PBE0 gives Na2Ti6O13 (C2/m) a length of lattice vector a of 15.115 Å, a lattice parameter b of 3.719 Å, a cell length c of 9.166 Å and a lattice parameter β of 99.13 degrees.
BLYP gives K3GdF6 (P21/c) a Gd spin moment of 6.79 Bohr magnetons.
revPBE+D3 predicts that monoclinic SbTeI (C2/m) has a length of lattice vector a of 13.432 Å, a lattice parameter b of 4.176 Å, a cell length c of 9.021 Å and a lattice parameter β of 128.15 degrees. In the lab, it shows a = 13.698, b = 4.229, c = 9.191 Å (monoclinic, single crystal, single-crystal XRD, on the paper's own axes).
r2SCAN+rVV10 gives B20 CoSi a length of lattice vector a of 4.375 Å. In the lab, it shows a = 4.444 Å (B20).
r2SCAN+rVV10 gives B2 MgAg (Pm-3m) a ΔH_f of -0.2 eV/atom. When MgAg (Pm-3m) is measured, the formation enthalpy is -37.6 kJ/mol (B2).
vdW-DF2 predicts that chalcopyrite CdGeAs2 (I-42d) has a length of lattice vector a of 6.249 Å and a cell length c of 11.859 Å. Experiment gives it a = 5.943, c = 11.217 Å (chalcopyrite, 298 K).
MS2 predicts that Hf2SnC MAX phase (P63/mmc) has a length of lattice vector a of 3.311 Å and a cell length c of 14.417 Å. As measured, Hf2SnC (P63/mmc) has a = 3.32, c = 14.388 Å.
AM05 gives hexagonal Gd5Si3 (P63/mcm) a length of lattice vector a of 8.481 Å and a cell length c of 6.297 Å. In the lab, Gd5Si3 (P63/mcm) shows a = 8.51 Å.